Heusler InLuPd$_2$ [Fm-3m, #225]
functional: r2SCAN meta-GGA
a: 6.663 Å
expt.: a = 6.635 Å (powder X-ray diffraction)

bare W(110), surface W atom (bonded to 10 W, and to 3 C of the adsorbate; 0.1 Å above the adsorbate-free surface's top heavy atom) beside intact adsorbed acetylacetone (enol), coverage 0.88 per nm²
functional: r2SCAN on r2SCAN+rVV10 geometries
atoms-in-molecules (AIM) charge on W in the ground state: 0.33 e
final-state Bader charge of W, including the core-hole charge: -0.25 e

A-lanthanum(III) oxide, oxygen vacancy (VO), O site, CN = 4 (La), d$_{avg}$ = 2.39 Å, M = 0 μB (q = +2), 1 μB (q = +1), metastable at q = +1
functional: DD-r2SCAN
generalized coordinate change ΔQ, charge states +2/+1: 3.69 amu^½ Å
max. atomic displacement, +2/+1: 0.20 Å

molybdenum (Mo) [Im-3m, #229], shear displacement by [001] across the (110) plane
functional: PBEsol on r2SCAN geometries
remark: not checked against measurements
unstable stacking-fault energy, relaxed only along the normal: 2617 mJ/m²

gas-phase ion-pair formation e⁻ + MoO2Cl(NEtMe) → MoO2Cl⁻ + NEtMe⁺ (rearranged) + e⁻
functional: B2GP-PLYP-D3(BJ)//ωB97X-D3(BJ)
remark: not checked against measurements; a ground state's spin is unsure
reaction threshold energy from thermochemistry at 0 K: 6.79 eV

dicopper oxide (Cu$_2$O) [Pn-3m, #224], cobalt replacing copper (CoCu), under the most favourable growth conditions for the dopant, Δμ_Co = -1.34 eV and Δμ_Cu = 0 eV relative to the elemental phases
functional: r2SCAN with HSE06 band edges
remark: not checked against measurements
charge-state +1 formation energy (E$_F$ at the VB maximum): 0.83 eV
charge-state 0 formation energy (E$_F$ at the VB maximum): 1.62 eV
defect formation enthalpy with the Fermi energy at midgap: 1.62 eV

clean Ru(0001) surface, MoCl5 adsorbed on a full inhibitor layer of acetic acid (bound by AcOH → C2H3O2* + ½ H2; 7.6 per nm²), 1.57 nm² supercell
functional: transition-state theory on rev-vdW-DF2//r2SCAN+rVV10
remark: not checked against measurements; each molecule is taken to wait as the bound ion; the adsorbed precursor is ionized, so this holds only at about one per cell; with estimated vibrations
molecular desorption activation energy from the local Arrhenius slope at 400 °C: 1.21 eV
common logarithm of k$_{des}$ in s⁻¹ for the molecularly adsorbed species leaving intact at 250 °C: 5.2
common logarithm of k$_{des}$ in s⁻¹ for the molecularly adsorbed species leaving intact at 400 °C: 7.8
common logarithm of k$_{des}$ in s⁻¹ for the molecularly adsorbed species leaving intact at 550 °C: 9.4

halite-type Al$_{0.67}$Sc$_{0.33}$N with gallium replacing 25% of the host cations, 0 GPa, Al$_{20}$Sc$_{16}$Ga$_{12}$N$_{48}$ quasirandom supercell, single configuration
functional: r2SCAN+rVV10
effective coordination of N atoms: 5.8
average length of bonds to N: 2.115 Å

gaseous Cr(acac)⁻, anion of: (acetylacetonato)chromium
functional: ωB97M-V//ωB97X-D3(BJ)
spin multiplicity of the ground state: 7

Ni diffusion within the Σ5 symmetric tilt grain boundary with (210) boundary plane and [001] tilt axis in fcc Al
functional: RPBE
remark: the same calculation in r2SCAN missed its lab check
segregation energy relative to the most stable site in bulk Al (negative = favourable): -0.84 eV

gas-phase AlH$_3$⁺ production via e⁻ + AlH$_3$(C$_2$H$_4$) → AlH$_3$⁺ + C$_2$H$_4$ + 2e⁻
functional: ωB97M-V//ωB97X-D3(BJ)
remark: not checked against measurements
reaction threshold energy from thermochemistry at 0 K: 10.81 eV

Mo(110) (bare) versus SiOCH, represented by methylated amorphous SiO$_2$ with 2.8 Si–CH$_3$ and 1.4 OH per nm², initial uptake of bis(ethylcyclopentadienyl)ruthenium after the inhibitor butylphosphonic acid (100 Pa; a layer with a one-molecule gap in each cell wherever it stays, which leaves SiOCH with none), precursor partial pressure 10 Pa
functional: transition-state theory on optB88-vdW//r2SCAN+rVV10 (no better than guessing on published processes)
remark: r2SCAN+rVV10 missed its lab check on sticking probabilities; first steps on ideal surfaces, not a film's selectivity; one patch of a glass that a learned potential made; the limits are for a further step that takes 1 s or no time; the slab may have a lower form; this approach missed its lab check on selectivity; uptake on Mo(110) may be too low; uptake on SiOCH may be too high
lower bound on the orders of magnitude by which uptake is faster on Mo(110) than on SiOCH at 150 °C: -32.2
upper end of the range of log10(rate on Mo(110) / rate on SiOCH) for uptake at 150 °C: -28.5

P21/c Hf$_{0.5}$Zr$_{0.5}$O$_2$ with 12.5% of the cations replaced by Ga and 12.5% by Nb, 0 GPa, Hf$_{12}$Zr$_{12}$Ga$_4$Nb$_4$O$_{64}$ quasirandom supercell, single configuration
functional: HSE06 on r2SCAN+rVV10 geometries
remark: not checked against measurements
computed energy band gap (counting any defect levels): 4.44 eV

β-Si3N4(0001) with 6.0 NH2 and 6.0 NH per nm², Si atom (bonded to 3 Cl and Si, and to N of the surface) of intact adsorbed Si2Cl6, coverage 0.67 per nm²
functional: r2SCAN+rVV10
shortest Si–Cl bond: 2.08 Å
max. Si-Cl bond distance: 2.28 Å
r(Si-Si): 2.37 Å
adsorbate–substrate bond distance d(Si–N): 1.83 Å
height relative to the topmost heavy atom of the surface before adsorption: 1.7 Å

cyclo[C(CH$_2$)CCHCHCH]* → cyclo[C(CH)CCHCHCH]* + H* on Al/Sc-terminated Al$_3$Sc(111)
functional: optB88-vdW//rev-vdW-DF2
remark: not checked against measurements
ΔE$_{rxn}$ (species adsorbed separately): 0.04 eV

the reaction cyclo[C(CH2CH3)CH2CH2CHCH]* → EtCpH* + H* on Rh(211), EtCpH: 1-ethylcyclopentadiene
functional: harmonic transition-state theory on rev-vdW-DF2
remark: this method missed its lab check on barriers
base-10 logarithm of the forward reaction rate constant in s⁻¹ at 200 °C: 12.0
base-10 logarithm of the forward reaction rate constant in s⁻¹ at 300 °C: 12.1
base-10 logarithm of the forward reaction rate constant in s⁻¹ at 400 °C: 12.2
log10 of the reverse reaction rate per site in s⁻¹ at unit coverages and 300 °C: 7.0

the product complex of the gas-phase reaction HCl + Si(OH)3(Si(OH)3) → SiH(OH)3 + SiCl(OH)3, singlet; second reactant: a molecular model of an oxygen vacancy, which is an Si-Si bond; surface modeled: silica
functional: ωB97X-D3(BJ)
Si–Cl distance (bond formed in the reaction): 2.06 Å
MBO of the Si–Cl bond that forms in the reaction: 1.13

the gas-phase ligand exchange TiI4 + Zn(C2H5)2 → Ti(C2H5)I3 + Zn(C2H5)I
functional: ωB97M-V//ωB97X-D3(BJ)
remark: not checked against measurements; part of the path wasn't followed, so the barrier may be higher
ΔH‡ (298 K, singlet path, vs. separated reactants): -4.5 kJ mol⁻¹

the aqueous cleavage of the Si-Si bond of Si(SiH3)2(OH)-SiH3 (a cluster model of silicon) by HO2⁻ (keeping its O-O bond), 3 further explicit waters, etchant at 1 mol/L, associative path
functional: LC-ωPBE-D3(BJ)/SMD//B3LYP-D4
remark: this method missed its lab check
G(product complex) − G(separated reactants) at 25 °C: -65.6 kJ mol⁻¹

2H polytype of MoSe$_2$ (P63/mmc) with niobium replacing 12.5% of the molybdenum (2.0×10²¹ dopant atoms per cm³), bulk layered compound, periodic impurities in the neutral charge state, lattice vectors from r2SCAN+rVV10 before doping, SOC off
functional: TASK on r2SCAN+rVV10 geometries
remark: not checked against measurements
M$_{tot}$ per dopant: 0.28 Bohr magnetons
on-site magnetic moment of niobium: 0.05 Bohr magnetons
magnetic moment on the neighbours of Nb: -0.01 Bohr magnetons

β-Ga$_2$O$_3$ (C2/m) with 2.78% Cl occupancy of the O sublattice (N_Cl = 1.6×10²¹ cm⁻³), r2SCAN cell dimensions of the dopant-free crystal, periodic neutral dopants, site 3-fold coordinated by Ga (1 of these tetrahedral), local point group m, spin-orbit effects excluded
functional: LAK on r2SCAN geometries
remark: the same calculation in HSE06 missed its lab check
rigid-band electron optical mass along [100] of the dopant-free host at the same carrier concentration: 0.498 mₑ
electron optical effective mass along b from the rigid bands of the pristine host at equal carrier density: 0.478 mₑ
optical mass m*$_{opt}$ normal to the ab plane (undoped host, rigid bands, same electron concentration): 0.475 mₑ

the gas-phase addition VOCl3 + HCl → V(OH)Cl4
functional: r2SCAN-D4//ωB97X-D3(BJ)
remark: not checked against measurements
ΔH‡ (298 K, singlet path, vs. separated reactants): 82.3 kJ mol⁻¹

clean TiN(100), MoO2Cl2 adsorbed on a full inhibitor layer of trimethoxy(phenyl)silane (bound by SiPh(OMe)3 → SiC8H11O2* + CH3O*; 1.1 per nm²), 1.78 nm² supercell
functional: r2SCAN+rVV10
remark: not checked against measurements; its electronic state is in doubt
ΔE$_{ads}$ for the molecularly adsorbed state (negative = stable): -5.22 eV

reaction AlCpCl* → Al(Cp)* + Cl* on Al-terminated γ-TiAl(110)
functional: rev-vdW-DF2
remark: this method missed its lab check
forward activation barrier from the adsorbed reactant: 0.27 eV

gas-phase protolysis Ru(EtCp)2 + CH3OH → Ru(CH3O)(EtCp) + EtCpH, EtCpH: 1-ethylcyclopentadiene
functional: ωB97X-D3(BJ)
Ru–C interatomic distance for the bond that reacts in the first reactant: 2.16 Å
first-reactant Mayer bond order for the Ru–C bond that undergoes reaction: 2.42
first reactant's Hirshfeld charge on ruthenium: 0.30 e
r(H-O) for the reacting bond of reactant 2: 0.96 Å
Mayer bond order (MBO) of the reactive H–O bond in the second reactant: 0.98

SiOCH, modeled as methylated amorphous SiO$_2$ with 2.8 Si-CH$_3$ and 1.4 OH per nm², reaction [C2H3O2]* + MoO2Cl2 → Cl* + [C2H3O2]MoO2Cl at a full inhibitor layer of acetic acid (bound by AcOH + OH* → C2H3O2* + H2O; 0.7 per nm²), 1.45 nm² supercell, gas pressure 10 Pa
functional: transition-state theory on r2SCAN+rVV10
remark: not checked against measurements; an unconfirmed saddle; one patch of a glass that a learned potential made; the slab may have a lower form; with estimated vibrations
log10(r$_{net}$ / s⁻¹) per site at 250 °C, competing reactions neglected: -8.4
log10(r$_{net}$ / s⁻¹) per site at 400 °C, competing reactions neglected: -6.6
log10(r$_{net}$ / s⁻¹) per site at 550 °C, competing reactions neglected: -5.4

amorphous Si$_3$N$_4$ with an amorphous Al$_2$O$_3$ overlayer, Al atom (bonded to 2 N at 1.79 to 1.85 Å and 3 O at 1.82 to 1.99 Å; 1.3 Å into the amorphous Al2O3 from the interface) in a stack
functional: PBEsol ΔSCF on HSE06 geometries
remark: atoms' shifts narrowly missed their lab check; one small model of the interface; the frozen core made Al's shifts 12% off in test molecules
Al 2p core-electron binding energy shift (ΔCEBE), with the a-Al$_2$O$_3$ interior average set to zero: -0.85 eV
Al 2p binding-energy shift in the initial-state approximation, referenced to the mean line inside the amorphous Al$_2$O$_3$ layer: -0.51 eV
core-hole screening contribution to the Al 2p shift with respect to the average line in the interior of the amorphous Al$_2$O$_3$: -0.34 eV

gas-phase reaction Ni(CH2CHCH2)Cp → Ni + cyclo[CH(CH2CHCH2)CHCHCHCH]
functional: transition-state theory on CCSD(T)//PBE0-D3(BJ) with Lindemann falloff
remark: the same calculation in ωB97M-V missed its lab check on main-group rates; the saddle lies below the separated products; a large T1 diagnostic; a ground state's spin is unsure; the products need a change of spin
log k upper limit (base 10, k in s⁻¹) at 300 °C and 100 Pa N$_2$: -19.9

TiO$_2$ (anatase), (100) film at +2% biaxial strain, space group Imma, the ideal anatase cell's axes
functional: DFT-LDA
remark: the same calculation in PBEsol on the r2SCAN+rVV10 structure missed its lab check
a-axis high-frequency permittivity ε$_∞$: 7.07
high-frequency relative permittivity ε$_∞$ in the b direction: 6.65
high-frequency relative permittivity parallel to the c axis: 6.28

substitutional N on the O site in amorphous Ga-Zn-O (Ga:Zn = 1:5), O site with d(O–Ga) = 1.84 Å and d(O–Zn) = 1.96, 2.06, 2.15 Å in the defect-free cell
functional: DD-PBE0
remark: a learned potential made the glass; not checked against measurements, and a related check on crystals missed; one site in one model
reaction energy ΔE for V_O (charge 0) + ½N$_2$ → filled site (charge -1) with E$_F$ at the conduction band minimum (negative if favourable): -0.76 eV
reaction energy ΔE for V_O (charge +2) + ½N$_2$ → filled site (charge -1) with E$_F$ at the conduction band minimum (negative if favourable): -3.36 eV

amorphous form of InGaZnO$_4$, O atom (neighbours Zn at 2.09 Å (which has 5 O), Ga at 2.11 Å (5 O), In at 2.14 Å (5 O), In at 2.18 Å (5 O)), melt-quench model no. 2, without defects, 1 eV smearing, energy calibration from the experimental ZnO peak position
functional: LAK with a full core hole on r2SCAN geometries
remark: such values missed their lab check; a learned potential made the glass
X-ray absorption peak energy E$_p$ (O K edge, 5th of 5 peaks): 544.1 eV

1,3-butadiene adsorbed on hydroxylated α-Al2O3(0001), with 15.3 bridging OH per nm², intact molecule, surface coverage 0.73 nm^-2
functional: r2SCAN+rVV10
Bader charge on the adsorbate (net, positive for electron loss): 0.02 e
adsorption-induced vacuum level shift: -0.02 eV